DFT results

N12 predicts that the (110) surface of RbAlS2 [Ama2] (7.8 Å film) has a computed band gap of 2.73 eV.

PBEsol+DMFT predicts that the (10$\bar{1}$0) surface plane of Mn$_{3}$Sn [P6$_{3}$/mmc] (13.9 Å thick layer) has a computed band gap of 0.00 eV.

DFT-HSE06 predicts that a neutral Ni vacancy (site 2 of 3) in Y2Ni4ZnAs3 [P-4m2] (30-atom cell, from the pure elements) (remark: doubtful: it includes the strain energy of another functional's geometry) has a formation energy of 0.80 eV.

Experimentally, KAsF6 (R-3) has a volume of 14.17 Å³/atom (291 K, diffraction). DFT-PBEsol predicts that KAsF6 [C2/m] has a volume of 15.7 Å³ per atom.